[hybrid DFT (HSE06)] Sr6Ru3O14 [P3, #143]: calculated least direct gap = 0.86 eV
[hybrid DFT (HSE06)] NaBeAs [P63/mmc]: calculated least direct gap = 2.32 eV
[DFT (r2SCAN)] NiRh2 [I4/mmm, #139]: bulk modulus = 204 GPa
[r2SCAN+rVV10] ZrBr [R-3m, #166]: volume = 25.1 Å³ per atom [experimental value: volume 24.86 Å³/atom (diffraction)]
[r2SCAN (on a learned potential's structures, which DFT didn't relax again where its forces were small, with any size correction from that potential's own relaxations)] hexagonal perovskite BaNiO3 (remark: here with no correction for the supercell's size): migration barrier for interstitial Cu along the easiest path = 0.918 eV
[hybrid DFT (HSE06)] MgHg2CdTe4 [I-42m, #121]: calculated least direct gap = 1.11 eV, calculated band gap with spin-orbit coupling = 0.82 eV
[r2SCAN+rVV10] Y4CuTe3 [Cmmm]: density = 6.00 g/cm³, energy above competing phases = 50 meV/atom, cohesive energy = 4.85 eV/atom, states at Fermi level = 0.71 per eV per atom
[G₀W₀@r2SCAN, before the exciton] TlGaSe2 [I4/mcm, #140]: calculated band gap by G0W0, before the exciton = 1.46 eV
[DFT (r2SCAN)] Zr6PtSn [Pm-3]: volume = 21.1 Å³ per atom
[HSEsol] PbCd16Zn7Se16S8 [Pm]: formation energy = -0.76 eV per atom
[r2SCAN+rVV10] HgCd4S5 [R3m, #160], anion: S: energy of hydrolysis to H2S = 0.49 eV per H₂O
[DFT (r2SCAN)] NiOsSb4 [P2_1, #4]: calculated band gap = 0.00 eV